Computed values

At the r²SCAN level, Lu4PdGa12 (Im-3m, no. 229) shows a plasma energy of 3.5 eV, a root mean square Fermi speed of 0.68 ×10⁶ m/s, a states of both spins at Fermi level of 0.18 per eV per atom, an electron phonon coupling lambda of 0.28, a transport electron phonon coupling of 0.28 and a phonon energy below which half of the transport coupling lies of 14 meV.

At the r²SCAN level, strontium diphosphate (Pnma, no. 62) shows a nearest neighbours (P–O) of 1.51 Å and a nearest neighbours (Sr–O) of 2.39 Å.

At the r²SCAN level, Sr3Mg2Cu2As4 (P-3m1) shows a highest polar longitudinal frequency of 302 cm-1.

According to r²SCAN, Ba3W2O9 (R-3m, no. 166) (remark: has imaginary modes) has a most imaginary phonon frequency of -72 cm-1, a highest phonon frequency of 882 cm-1 and a highest longitudinal phonon frequency at gamma of 882 cm-1.

At the r2SCAN+rVV10 level, InAlTe3 (Cc, no. 9) (remark: without LO-TO splitting) shows a highest zone-center phonon of 348 cm⁻¹.

According to r2SCAN+U and HSE06, CoPdF6 (R-3) has a highest polar longitudinal frequency of 634 cm-1.

At the r2SCAN+rVV10 level, NaC3H2O3N3·H2O (P-1, no. 2) shows a volume of 9 Å³ per atom. Experiment gives it a volume of 9.97 Å³/atom (296 K, diffraction).

At the r2SCAN+U level, Li2CrF6 (P21/c) (at 300 K) shows a lattice thermal conductivity (a) of 2.9 W/(m K), a lattice thermal conductivity (b) of 2.9 W/(m K) and a lattice thermal conductivity (c) of 2.4 W/(m K).

According to r²SCAN, Ag2ScInO4 (P-3m1, no. 164) has a mean phonon frequency (Ag) of 107 cm-1, a mean phonon frequency (Sc) of 265 cm-1, a mean phonon frequency (In) of 179 cm-1 and a mean phonon frequency (O) of 435 cm-1.

At the r²SCAN level, Ti2Pd2InSb (I-42d) (at 600 K) shows a median free path (heat carriers) of 47 nm, a median speed (heat carriers) of 2.6 km/s and a median lifetime (heat carriers) of 16 ps.

At the r2SCAN+U level, La3VO6 (Cmc21, no. 36) (temperature: 600 K) shows a lattice thermal conductivity within one 100 nm grain (a) of 1.4 W/(m K), a lattice thermal conductivity within one 100 nm grain (b) of 1.2 W/(m K) and a lattice thermal conductivity within one 100 nm grain (c) of 1.7 W/(m K).

At the r2SCAN and r2SCAN+rVV10 level, GaAl3Sb4 (P-43m, no. 215) shows a highest polar longitudinal frequency of 341 cm-1.

At the r2SCAN+rVV10 level, copper hydroxide fluoride (P21/c, no. 14) (temperature: 300 K) shows a median free path (heat carriers) of 30 nm, a median speed (heat carriers) of 2.9 km/s and a median lifetime (heat carriers) of 8.9 ps.

At the r²SCAN level, MgAlON (Pca21, no. 29) (temperature: 600 K) shows a lattice thermal conductivity within one 100 nm grain (a) of 20 W/(m K), a lattice thermal conductivity within one 100 nm grain (b) of 17 W/(m K) and a lattice thermal conductivity within one 100 nm grain (c) of 24 W/(m K).

According to r²SCAN, Li4Ba (P63/mmc, no. 194) has a resistivity at 300 K (a) of 59 μΩ cm and a resistivity at 300 K (c) of 38 μΩ cm.

According to r²SCAN, Pd(SeO3)2 (P21/c, no. 14) has a volume of 14 Å³ per atom.